DFT results

According to GLLB-SC, MgZn₃O₄ (Cmmm, #65) (-0.8% axial strain in the [100] direction) has a calculated electronic band gap of 2.97 eV. Experiment gives Mg0.25Zn0.75O (alloy, wurtzite, P63mc) a band gap of 3.8 eV (film, 300 K, optical absorption).
At the BEEF-vdW level, Be₂Cd₂ZnHgS₆ (Cm, #8) ([100], [010] shear strain component = +1.5%) shows a calculated lowest direct band-gap energy E_dir of 1.329 eV.